First-principles data

In₄SnO₈ in C2/m, #12 / r2SCAN+rVV10 / volume per atom: 13.7 Å³ per atom
BaMnZnF₆ in P312, #149 / DFT-r2SCAN / volume per atom: 16.0 Å³ per atom
Zr₃CN in R3̄, #148 / HISS / volume per atom: 14.7 Å³ per atom
ordered HgSe₀.₇₅Te₀.₂₅ in Cm, #8 / DFT-r2SCAN / volume per atom: 31.0 Å³ per atom
MgLa₂FeS₆ in R3̄, #148 / DFT-HSE06 (remark: doubtful) / volume per atom: 20.2 Å³ per atom
CoNi₂Ga in P4/mmm, #123 / HSEsol / volume per atom: 11.3 Å³ per atom
VRh in Cmmm, #65, under uniaxial strain of -0.8% in the [001] direction / DFT-HSE06 / volume per atom: 13.2 Å³ per atom; vs lab value: unstrained VRh (P4/mmm): volume = 13.58 Å³/atom (diffraction)
Ta₃GaB₃ in Imm2, #44 / DFT-PBEsol / volume per atom: 12.0 Å³ per atom
strontiofluorite (SrF₂) / DFT (LDA) / volume per atom: 15.1 Å³ per atom; vs lab value: volume = 15.54 Å³/atom (diffraction)
Rb₃K₃TeS₂Se₃ in R3, #146, under uniaxial strain of -1.5% in the [11̄00] direction / PET-OMat-S (machine-learned potential) / volume per atom: 38.2 Å³ per atom
LiBaSb in P63/mmc / PET-MAD-S 1.6 (machine-learned potential) / volume per atom: 32.0 Å³ per atom; vs lab value: volume = 31.22 Å³/atom (293 K, diffraction)
Pb₃SnS₄ in R3̄m, #166, under biaxial strain of +2.4% in the (0001) plane / vdW-DF-cx / volume per atom: 25.9 Å³ per atom
TiCo₂Ni in P4/mmm, #123 / DFT-r2SCAN (remark: doubtful) / volume per atom: 11.6 Å³ per atom
In2GaTe3 in P-3m1, +1% biaxial strain in the (0001) plane / PET-MAD-S 1.6 (machine-learned potential) / volume per atom: 28.9 Å³ per atom
LiNbO2 in P63/mmc, -1% biaxial strain in the (10-10) plane / DFT-HSE06 / volume per atom: 9.3 Å³ per atom; vs lab value: unstrained LiNbO2 (P63/mmc): volume = 9.66 Å³/atom (diffraction)
NaTl₂AlF₆ in Fm3̄m, #225 / DFT-PBEsol / volume per atom: 14.3 Å³ per atom
Mo₂RhIr in Pmmm, #47 / PET-MAD-S 1.6 (machine-learned potential) / volume per atom: 14.7 Å³ per atom
hexagonal PtSn, under biaxial strain of -0.75% in the (0001) plane / SG4 / volume per atom: 19.7 Å³ per atom; vs lab value: unstrained PtSn (P63/mmc): volume = 19.81 Å³/atom (diffraction)
VO2 in P63/mmc / r2SCAN+D3(BJ) / volume per atom: 10.3 Å³ per atom; vs lab value: VO2 (P21/c): volume = 9.84 Å³/atom (diffraction)
ordered Mg₀.₅Zn₀.₅La in Fm3̄m, #225 / MACE-MPA-0 (machine-learned potential) / volume per atom: 28.9 Å³ per atom
V₂Ni₄Al₃Ga₃ in I4/mmm, #139 / PET-OMat-S (machine-learned potential) / volume per atom: 12.8 Å³ per atom
GaB₃As₃Sb in P3m1, #156 / DFT (LDA) / volume per atom: 16.4 Å³ per atom
V₅Ni in P1̄, #2 / MACE-MPA-0 (machine-learned potential) / volume per atom: 13.0 Å³ per atom
BaSr2ZnSi2O8 in P-3m1, -0.75% biaxial strain in the (11-20) plane / PET-OMat-S+D3(BJ) (machine-learned potential) / volume per atom: 13.2 Å³ per atom